Mn5CoNi (space group R3m), +1% biaxial strain in the (0001) plane; DFT (r2SCAN); lattice parameter a 2.468 Å; c 41.81 Å; density ρ 8.859 g/cm³; nearest-neighbor distance averaged over all atoms 2.424 Å; minimum distance from Co to its nearest neighbors 2.403 Å; d$_{max}$ from Co to its first coordination shell 2.481 Å
Sc6TeSSe (space group Cm); DFT-PBEsol; lattice parameter a 11.29 Å; b-axis length 3.676 Å; c 8.899 Å; density ρ 4.577 g/cm³; nearest-neighbor distance averaged over all atoms 2.664 Å; angle β between the conventional lattice vectors a and c 92.63 degrees
tetragonal Fe$_{2}$La$_{2}$O$_{3}$S$_{2}$ (space group I4/mmm, No. 139), -2.4% axial strain in the [110] direction; DFT (r2SCAN); lattice parameter a 3.992 Å; c 18.17 Å; density ρ 5.759 g/cm³; nearest-neighbor distance averaged over all atoms 2.293 Å; minimum distance from O to its nearest neighbors 1.996 Å; d$_{max}$ from O to its first coordination shell 2.359 Å; vs lab value: unstrained Fe2La2O3S2 (tetragonal layered oxychalcogenide, I4/mmm): a = 4.045, c = 17.904 Å (290 K, neutron powder diffraction)
monoclinic Al$_{6}$GaIn$_{3}$As$_{6}$Sb$_{4}$ (space group C2, No. 5), +2% axial strain in the [100] direction; hybrid DFT (HSE06); lattice parameter a 6.119 Å; b-axis length 29.80 Å; c 5.962 Å; density ρ 4.621 g/cm³; nearest-neighbor distance averaged over all atoms 2.567 Å; minimum distance from Al to its nearest neighbors 2.504 Å
monoclinic NiLi$_{2}$Br$_{5}$ (space group Cm, No. 8), under biaxial strain of +0.8% in the (010) plane; DFT-PBEsol; lattice parameter a 10.07 Å; b-axis length 8.654 Å; c 5.300 Å; density ρ 3.990 g/cm³; nearest-neighbor distance averaged over all atoms 2.442 Å; minimum distance from Li to its nearest neighbors 2.596 Å
trigonal In$_{2}$CuAgNi$_{2}$ (space group P3m1, No. 156); DFT-PBEsol; lattice parameter a 4.336 Å; c 5.462 Å; density ρ 9.680 g/cm³; nearest-neighbor distance averaged over all atoms 2.606 Å
orthorhombic IrCuMo$_{4}$WTa (space group Pmm2, No. 25), under biaxial strain of +2% in the (010) plane; DFT (r2SCAN); lattice parameter a 5.029 Å; b-axis length 4.895 Å; c 5.126 Å; density ρ 13.22 g/cm³; nearest-neighbor distance averaged over all atoms 2.552 Å; minimum distance from Cu to its nearest neighbors 2.747 Å
rhombohedral TiV$_{4}$C$_{5}$ (space group R-3m, No. 166), external pressure of 3 GPa; DFT (r2SCAN); lattice parameter a 2.946 Å; c 36.08 Å; density ρ 5.727 g/cm³; nearest-neighbor distance averaged over all atoms 2.072 Å; minimum distance from Ti to its nearest neighbors 2.123 Å; d$_{max}$ from Ti to its first coordination shell 2.123 Å
cubic InCoMn$_{2}$ (space group F-43m, No. 216); DFT-PBEsol (remark: doubtful); lattice parameter a 5.958 Å; density ρ 8.907 g/cm³; nearest-neighbor distance averaged over all atoms 2.580 Å; vs lab value: a = 6.142 Å (polycrystal, powder XRD)
trigonal In$_{2}$Ag$_{2}$MgSr (space group P-3m1, No. 164), under biaxial strain of -0.5% in the (0001) plane; DFT (r2SCAN); lattice parameter a 4.734 Å; c 7.638 Å; density ρ 6.244 g/cm³; nearest-neighbor distance averaged over all atoms 2.923 Å; minimum distance from In to its nearest neighbors 2.750 Å; d$_{max}$ from In to its first coordination shell 3.507 Å
hexagonal Cd$_{3}$FeY$_{10}$ (space group P6$_{3}$/mmc, No. 194); DFT-PBE; lattice parameter a 9.610 Å; c 9.786 Å
V4AlGa (space group Cmmm); DFT (r2SCAN); lattice parameter a 4.411 Å; b-axis length 8.561 Å; c 4.409 Å; density ρ 5.993 g/cm³; nearest-neighbor distance averaged over all atoms 2.564 Å
cubic NpH$_{2}$ (space group Fm-3m, No. 225); DFT-PBEsol (remark: not the ground state); lattice parameter a 5.142 Å; density ρ 11.68 g/cm³; nearest-neighbor distance averaged over all atoms 2.227 Å; minimum distance from Np to its nearest neighbors 2.227 Å; d$_{max}$ from Np to its first coordination shell 2.227 Å; vs lab value: a = 5.343 Å (fluorite), density = 10.41 g/cm³ (fluorite)
trigonal Mo$_{2}$VHfN$_{4}$ (space group P3m1, No. 156), under biaxial strain of +1% in the (0001) plane; DFT (r2SCAN); lattice parameter a 2.914 Å; c 11.15 Å; density ρ 9.666 g/cm³; nearest-neighbor distance averaged over all atoms 2.161 Å; minimum distance from N to its nearest neighbors 2.087 Å; d$_{max}$ from N to its first coordination shell 2.254 Å
orthorhombic PdNiTl$_{2}$Cs$_{2}$Se$_{4}$ (space group Pmm2, No. 25); DFT (r2SCAN); lattice parameter a 3.688 Å; b-axis length 8.179 Å; c 10.01 Å; density ρ 6.357 g/cm³; nearest-neighbor distance averaged over all atoms 2.799 Å
orthorhombic AlGaTl$_{3}$Sb$_{5}$ (space group Imm2, No. 44), under biaxial strain of -0.8% in the (010) plane; DFT (r2SCAN); lattice parameter a 4.528 Å; b-axis length 4.592 Å; c 32.27 Å; density ρ 6.528 g/cm³; nearest-neighbor distance averaged over all atoms 2.760 Å; minimum distance from Ga to its nearest neighbors 2.692 Å
K3Mg2F7 (space group I4/mmm), -1% biaxial strain in the (001) plane; DFT (r2SCAN); lattice parameter a 3.920 Å; c 21.16 Å; density ρ 3.052 g/cm³; nearest-neighbor distance averaged over all atoms 2.150 Å; minimum distance from K to its nearest neighbors 2.633 Å; d$_{max}$ from K to its first coordination shell 2.797 Å
trigonal MoWNbS$_{6}$ (space group P3m1, No. 156), -3% axial strain in the [11-20] direction; r2SCAN+D3(BJ); lattice parameter a 3.221 Å; c 18.32 Å; density ρ 5.815 g/cm³; nearest-neighbor distance averaged over all atoms 2.409 Å; minimum distance from S to its nearest neighbors 2.394 Å; d$_{max}$ from S to its first coordination shell 2.451 Å
orthorhombic SrO$_{2}$ (space group Pnma, No. 62), under biaxial strain of +0.5% in the (010) plane; DFT-PBEsol; lattice parameter a 8.184 Å; b-axis length 4.845 Å; c 5.178 Å; density ρ 3.870 g/cm³; nearest-neighbor distance averaged over all atoms 1.822 Å; minimum distance from Sr to its nearest neighbors 2.492 Å; vs lab value: unstrained SrO2 (I4/mmm): density = 4.78 g/cm³
orthorhombic In$_{8}$As$_{3}$Sb$_{5}$ (space group C222, No. 21), -1.6% axial strain in the [100] direction; DFT (r2SCAN); lattice parameter a 3.164 Å; b-axis length 8.032 Å; c 32.25 Å; density ρ 7.101 g/cm³; nearest-neighbor distance averaged over all atoms 2.929 Å; minimum distance from As to its nearest neighbors 2.813 Å
monoclinic Zr$_{5}$HfC$_{3}$N$_{3}$ (space group Cm, No. 8); DFT (r2SCAN); lattice parameter a 12.40 Å; b-axis length 3.228 Å; c 7.871 Å; density ρ 7.899 g/cm³; nearest-neighbor distance averaged over all atoms 2.295 Å; angle β between the conventional lattice vectors a and c 108.0 degrees
trigonal Zn$_{3}$Cd$_{3}$SSe$_{5}$ (space group P3m1, No. 156); DFT-PBEsol; lattice parameter a 4.092 Å; c 20.42 Å; density ρ 5.386 g/cm³; nearest-neighbor distance averaged over all atoms 2.489 Å
LiYTi2O6 (space group R3), -0.5% uniaxial strain along [11-20]; hybrid DFT (HSE06); lattice parameter a 5.279 Å; c 13.52 Å; density ρ 4.408 g/cm³; nearest-neighbor distance averaged over all atoms 1.923 Å; minimum distance from Y to its nearest neighbors 2.213 Å; d$_{max}$ from Y to its first coordination shell 2.364 Å
orthorhombic CrSi$_{2}$ (space group Fddd, No. 70); hybrid DFT (HSE06); lattice parameter a 4.319 Å; b-axis length 7.529 Å; c 8.400 Å; density ρ 5.261 g/cm³; nearest-neighbor distance averaged over all atoms 2.441 Å; minimum distance from Cr to its nearest neighbors 2.441 Å; vs lab value: CrSi2 (P6222): density = 5 g/cm³ (300 K)
orthorhombic Cu$_{2}$BaSiSe$_{4}$ (space group I222, No. 23), +1.6% axial strain in the [100] direction; hybrid DFT (HSE06); lattice parameter a 6.568 Å; b-axis length 7.508 Å; c 8.285 Å; density ρ 4.946 g/cm³; nearest-neighbor distance averaged over all atoms 2.436 Å; minimum distance from Ba to its nearest neighbors 3.384 Å; vs lab value: unstrained Cu2BaSiSe4 (trigonal): density = 5.281 g/cm³ (single crystal, calculated from X-ray cell)
Co2PtNi4 (space group Imm2); DFT-PBEsol; lattice parameter a 2.540 Å; b-axis length 3.497 Å; c 17.63 Å; density ρ 11.62 g/cm³; nearest-neighbor distance averaged over all atoms 2.428 Å
orthorhombic Cu$_{4}$Ag$_{3}$Pt (space group Pmm2, No. 25), under biaxial strain of +0.75% in the (010) plane; DFT (r2SCAN); lattice parameter a 3.878 Å; b-axis length 3.934 Å; c 7.479 Å; density ρ 11.25 g/cm³; nearest-neighbor distance averaged over all atoms 2.649 Å; minimum distance from Pt to its nearest neighbors 2.628 Å
FeNi5 (space group P4/mmm), +2% biaxial strain in the (001) plane; DFT-PBEsol; lattice parameter a 2.506 Å; c 10.21 Å; density ρ 9.041 g/cm³; nearest-neighbor distance averaged over all atoms 2.452 Å; minimum distance from Ni to its nearest neighbors 2.437 Å; d$_{max}$ from Ni to its first coordination shell 2.506 Å
monoclinic Co$_{8}$BC$_{3}$ (space group C2/m, No. 12), in the ferromagnetic phase; DFT-PBEsol; lattice parameter a 8.460 Å; b-axis length 5.746 Å; c 6.049 Å; density ρ 8.081 g/cm³; nearest-neighbor distance averaged over all atoms 1.878 Å; angle β between the conventional lattice vectors a and c 133.6 degrees
BaCu2S2 (space group I4/mmm); DFT (r2SCAN); lattice parameter a 3.888 Å; c 12.63 Å; density ρ 5.713 g/cm³; nearest-neighbor distance averaged over all atoms 2.565 Å; minimum distance from Ba to its nearest neighbors 3.269 Å; d$_{max}$ from Ba to its first coordination shell 3.269 Å; vs lab value: a = 3.91 Å
tetragonal Ni$_{8}$Hf (space group I4/mmm, No. 139); DFT (r2SCAN); lattice parameter a 7.595 Å; c 3.578 Å; density ρ 10.43 g/cm³; nearest-neighbor distance averaged over all atoms 2.447 Å
SC16 GaAs (space group Pa-3), -3% uniaxial strain along [111]; DFT (r2SCAN); lattice parameter a 6.923 Å; density ρ 5.797 g/cm³; nearest-neighbor distance averaged over all atoms 2.408 Å; minimum distance from As to its nearest neighbors 2.397 Å; d$_{max}$ from As to its first coordination shell 2.510 Å; average lateral strain 0.643 %; vs lab value: unstrained GaAs (zincblende, F-43m): density = 5.32 g/cm³ (300 K)